DFT results

Task: estimate the LDA result for a free-standing 2D crystal of NbS2H (remark: doubtful: it includes the strain energy of another functional's geometry).
Answer: formation energy per atom -1.05 eV/atom

Q: What does SevenNet-0 (machine-learned potential) give for CsKV2N4 (F-43m)?
A: The formation energy per atom is -0.80 eV/atom.

Q: What does r2SCAN give for ScSbIn2O6 (R3) (2 + 2 superlattice)?
A: The formation energy per atom is -2.14 eV/atom.

Task: estimate the PBEsol result for W2Co5Ir5 (Pmmm) (1 + 1 superlattice).
Answer: formation energy per atom -0.10 eV/atom

Q: What does PET-OMAD-S (machine-learned potential) give for HfV2MoN2 (Imm2) (remark: doubtful: it relaxed to a cell whose proportions differ from the given one's by over 8%)?
A: The formation energy per atom is -0.90 eV/atom.

Q: What does r2SCAN give for LuHfMnNi2 (Pmmn) (2 + 2 superlattice)?
A: The formation energy per atom is -0.36 eV/atom.

Task: estimate the PET-OMAD-S (machine-learned potential) result for Li2GeSe3 (Cc).
Answer: formation energy per atom -0.76 eV/atom

Task: estimate the PBEsol result for D023 ZrAl3 (I4/mmm).
Answer: formation energy per atom -0.51 eV/atom
In the lab, it shows a formation enthalpy of -206.4 kJ/mol (D023 tetragonal (tI16), 298 K, solution calorimetry in liquid Al).

Q: What does HSE06 give for TiMoS2TeSe (P3m1) (1 + 1 superlattice) (remark: doubtful: it includes the strain energy of another functional's geometry)?
A: The formation energy per atom is -0.90 eV/atom.

Q: What does PBEsol give for Pt2Cu3Au3 (P2/c) (2 + 2 superlattice)?
A: The formation energy per atom is -0.06 eV/atom.

Q: What does MS-B86bl give for LaAuCuGa2 (P4/nmm) (remark: doubtful: it includes the strain energy of another functional's geometry)?
A: The formation energy per atom is -0.63 eV/atom.

Q: What does vdW-DF-C09 give for WO2 (Pnma) (remark: doubtful: it includes the strain energy of another functional's geometry)?
A: The formation energy per atom is -1.92 eV/atom.
When WO2 (P21/c) is measured, the formation enthalpy is -589.9 kJ/mol, or -2.038 eV/atom.

Task: estimate the TM result for RuRhCo (Pmm2) (remark: doubtful: it includes the strain energy of another functional's geometry).
Answer: formation energy per atom 0.12 eV/atom

Task: estimate the PBEsol result for MgCdTeSe (P4/mmm) (1 + 1 superlattice).
Answer: formation energy per atom -0.64 eV/atom

Q: What does PET-OMat-S (machine-learned potential) give for Co2CuAl2 (I4mm)?
A: The formation energy per atom is -0.36 eV/atom.

Q: What does PBEsol give for Mn2B (I4/mcm)?
A: The formation energy per atom is -0.49 eV/atom.
Measurements on Mn2B (I4/mcm) find a formation enthalpy of -91.6 kJ/mol (tetragonal, 298 K).

Q: What does LDA give for CsRbKCu3AsP (R3m) (1 + 1 superlattice) (remark: doubtful: it includes the strain energy of another functional's geometry)?
A: The formation energy per atom is -0.21 eV/atom.

Task: estimate the HSE06 result for YSiGe (I-4m2) (1 + 1 superlattice).
Answer: formation energy per atom -0.55 eV/atom

Q: What does LDA give for Sc2AsBi (R-3m) (remark: doubtful: it includes the strain energy of another functional's geometry)?
A: The formation energy per atom is -1.10 eV/atom.

Q: What does r2SCAN give for Ti3Pb (Pm-3n) (remark: doubtful: the cells may be in different spin or electronic states, so their differences needn't come from the stated change)?
A: The formation energy per atom is -0.17 eV/atom.

Q: What does r2SCAN-L give for Cr4CoNiB4 (Pmmm) (1 + 1 superlattice) (remark: doubtful: it includes the strain energy of another functional's geometry)?
A: The formation energy per atom is -0.30 eV/atom.

Q: What does PBEsol give for Sc2AlGaN4 (Pm) (1 + 1 superlattice)?
A: The formation energy per atom is -1.37 eV/atom.

Q: What does r2SCAN give for Zr2GaC (R3m)?
A: The formation energy per atom is -0.83 eV/atom.

Q: What does r2SCAN give for CsKAu2Cl8 (C2) (1 + 1 superlattice)?
A: The formation energy per atom is -1.13 eV/atom.